| Crystal | Symmetry | Case | Theory | Remark | Result | experimental value |
|---|---|---|---|---|---|---|
| C1 Mo2 N2 Nb1 | Pm | (001) plane strained biaxially by -1.2% | DFT (PBE) | - | DOS within ~0.2 eV of EF 0.412 states/eV per atom | - |
| Br1 P1 Ru2 S2 | P21 | (001) plane strained biaxially by +1.5% | DFT-LDA | - | volume 15.9 Å³ per atom | - |
| Al1 Ga1 In1 S6 Sc1 | R3 | - | DFT (PBEsol) | - | formation energy from the elements -1.03 eV atom⁻¹ | - |
| GeSiO4 | P21 | at 12 GPa | DFT (PBE) | - | harmonic mean of the directional hole effective masses 1.583 m_e | - |
| Al1 Ga1 Sb2 | P3m1 | - | DFT (PBEsol) | - | lowest zone-center optical phonon frequency (negative if imaginary) 30.37 cm^-1 | - |
| EuCo4C | P6/mmm | - | PBE+U | - | net magnetization 0.52 Bohr magnetons per atom | - |
| Cd1 O6 Os1 Sr2 | Fm-3m | - | DFT (PBE) | - | DOS within ~0.2 eV of EF 0.396 states/eV per atom; spin polarization near the Fermi level 98.66 %; maximum atom-resolved spin moment 1.273 μ_B | - |
| Ga2 In4 Lu1 Y1 | Pmm2 | (001) plane strained biaxially by +2% | DFT (PBEsol) | - | volume 22.2 Å³ per atom | - |
| anatase TiO2 | I41/amd | (001) plane strained biaxially by +2%, remaining dimensions unchanged | DFT (PBEsol) | without LO-TO splitting | highest-frequency Γ mode without LO–TO splitting 567 cm^-1 | unstrained TiO2 (anatase, I41/amd): highest zone-centre phonon 639 cm⁻¹ (powder, Raman) |
| O8 Si2 Sn1 Zr1 | Immm | - | revTPSS | - | calculated minimum direct energy gap 2.609 eV | - |
| Cd1 K4 P2 | R-3m | - | DFT (PBE) | - | calculated E_gap 0.82 eV | - |
| NaLiSc2Hf4O12 | Pm | - | hybrid DFT (HSE06) | - | calculated E_gap 5.80 eV | - |
| In2MnF4 | I4/mmm | - | LDA+U | - | net magnetization 0.71 Bohr magnetons per atom | - |
| Pd1 Se1 | F-43m | - | DFT (PBEsol) | - | DOS within ~0.2 eV of EF 0.872 states/eV per atom; ⟨vF⟩ 6.421 10⁵ m/s; structural energy difference relative to the P42/m form 253.0 meV/atom | - |
| Hf1 Re1 V1 | Imma | uniaxially strained by +1% along [100] | DFT (PBEsol) | - | DOS within ~0.2 eV of EF 0.510 states/eV per atom; E_strained − E_unstrained 0.999 meV/atom; σ_uniaxial (tensile > 0) 2.094 GPa | - |
| Mo8 N5 | P-4m2 | using the Ti8N5 cell parameters | DFT (r2SCAN) | - | calculated E_gap 0.00 eV | - |
| Nb1 O8 Sc2 Ta1 | P2 | - | DFT-LDA | - | volume 11.2 Å³ per atom | - |
| MgCd4ZnTe6 | Cm | +1% biaxial strain in the (001) plane | GLLB-SC | - | electron band mass 0.11 m_e | - |
| Cu2ZnSnS4 | I-42m | - | PET-MAD-S 1.6 (machine-learned potential) | - | volume 19.9 Å³ per atom | Cu2ZnSnS4 (I-4): volume 20.02 Å³/atom (293 K, diffraction) |
| C1 N1 Nb1 Ta1 | P3m1 | - | PW91 | - | volume 11.0 Å³ per atom | - |
| Se4 Ti1 Zr1 | I-4m2 | (001) plane strained biaxially by +4.5% | DFT-LDA | doubtful | DOS within ~0.2 eV of EF 0.220 states/eV per atom | - |
| Fe4 Ta1 Y1 | P-6m2 | treated as non-magnetic | DFT (PBE) | - | volume 13.8 Å³ per atom | - |
| CaSO4 | F-43m | +1% uniaxial strain along [001] | MACE-MPA-0+D3(BJ) (machine-learned potential) | - | lowest zone-center optical phonon frequency (negative if imaginary) -66.20 cm^-1 | - |
| Ba2 Cu1 Hg1 O4 | P4/mmm | uniaxially strained by +1.5% along [100] | DFT (PBEsol) | doubtful | σ_uniaxial (tensile > 0) 1.606 GPa | - |